First-principles data

| Crystal | Symmetry | Case | Functional | Result | experiment |
|---|---|---|---|---|---|
| TlPbI3 | Cmcm | +3.6% biaxial strain in the (001) plane, other dimensions held | HSE06@PBE | computed E_g^dir 2.800 eV | unstrained TlPbI3 (Cmcm): band gap = 2.25 eV (single crystal) |
| ordered Sr0.5Ca0.5Mg2Al2N4 | #1 | +2.25% biaxial (001) strain at constant perpendicular cell length | GGA-PBEsol | computed E_g^dir 2.186 eV | - |
| AsB4BiSb2 | #38 | -0.8% isotropic strain within the (001) plane | B3PW91 | computed E_g^dir 1.659 eV; median energy of optical excitations 5.986 eV | - |
| C3H3BrN2O3 | #11 | +1% biaxial (100) strain at constant perpendicular cell length | HSEsol | computed E_g^dir 4.308 eV | - |
| ClH | #62 | - | HSEsol | computed E_g^dir 7.184 eV; hole eff. mass (directional harmonic avg.) 1.916 m₀ | - |
| HfSSe | - | ultrathin sheet | LDA | computed E_g^dir 1.105 eV | - |
| KOTl | #12 | under uniaxial strain of +0.8% in the [100] direction | LDA | computed E_g^dir 1.601 eV | - |
| Ca2CdO6Se | #225 | - | GGA-PBEsol | computed E_g^dir 0.648 eV | - |
| cubic pyrochlore Ca2O7Ta2 | - | uniaxially strained by +1% along [110], zero transverse strain | DD-RSH-CAM | computed E_g^dir 4.540 eV | - |
| Cs3SeTaTe3 | #160 | - | HSE06 | computed E_g^dir 2.374 eV | - |
| ordered Mg0.5Cd0.25Hg0.25Te | #82 | -1.5% isotropic strain within the (001) plane | DD-RSH-CAM | computed E_g^dir 2.063 eV | - |
| LiBiO2 | P4/nmm | - | DD-RSH-CAM | computed E_g^dir 1.945 eV; median energy of optical excitations 5.622 eV | - |